Calculated properties

We ran DFT-r2SCAN on CoCu<sub>5</sub>Ni<sub>2</sub> (I4/mmm, #139) and found that its volume per atom is 11.2 Å^3/atom.

When Sc<sub>2</sub>GeSe<sub>4</sub> (Fd-3m, #227) is calculated with DFT-r2SCAN, the volume per atom is 25.9 Å^3/atom.

When Al<sub>5</sub>N<sub>3</sub>PAs (Imm2, #44) is calculated with DFT-r2SCAN, the volume per atom is 14.0 Å^3/atom.

When Cs<sub>2</sub>TeCl<sub>2</sub>Br<sub>4</sub> (I4/mmm, #139) is calculated with DFT-PBEsol, the volume per atom is 34.4 Å^3/atom.

When Cs<sub>2</sub>PdHg<sub>2</sub>Cl<sub>8</sub> (C2/m, #12) is calculated with DFT-r2SCAN, the volume per atom is 30.5 Å^3/atom.

We ran DFT-PBEsol on V11Cr (Cmmm) and found that its volume per atom is 12.8 Å^3/atom.

When Nb<sub>6</sub>CoRh (P-4m2, #115) is calculated with DFT-PBEsol, the volume per atom is 16.2 Å^3/atom.

We ran DFT-PBEsol on TiGaBr<sub>6</sub> (R-3, #148) and found that its volume per atom is 25.9 Å^3/atom.

We ran DFT-r2SCAN on NbOs<sub>3</sub> (Pm-3m, #221) and found that its volume per atom is 14.9 Å^3/atom.

We ran DFT-r2SCAN on α-AgGaO2 (R-3m) and found that its volume per atom is 12.0 Å^3/atom. Experimentally, AgGaO2 (Pna21) has a volume of 13.59 Å³/atom (293 K, diffraction).

When ZrHf4Co (P4/mmm) (-1.2% uniaxial strain along [001]) is calculated with SevenNet-l3i5 (machine-learned potential), the volume per atom is 20.1 Å^3/atom.

We ran PET-OMAD-S (machine-learned potential) on Pb3SSeTe (Imm2) and found that its volume per atom is 29.2 Å^3/atom.

When SrAg2SiTe3Se (P1) is calculated with MACE-MPA-0+D3(BJ) (machine-learned potential), the volume per atom is 27.2 Å^3/atom.

When HfWS<sub>4</sub> (C2/m, #12) is calculated with rev-vdW-DF2, the volume per atom is 19.5 Å^3/atom.

We ran DFT-r2SCAN on PbCN<sub>2</sub> (P6<sub>3</sub>/mmc, #194) and found that its volume per atom is 17.4 Å^3/atom. Experiment gives PbCN2 (Pna21) a volume of 15.75 Å³/atom (diffraction).

We ran PET-OMat-S (machine-learned potential) on Co<sub>2</sub>Cu<sub>3</sub>NiAl<sub>6</sub> (Pm, #6) (uniaxial strain ε = +3% along [001]) and found that its volume per atom is 12.6 Å^3/atom.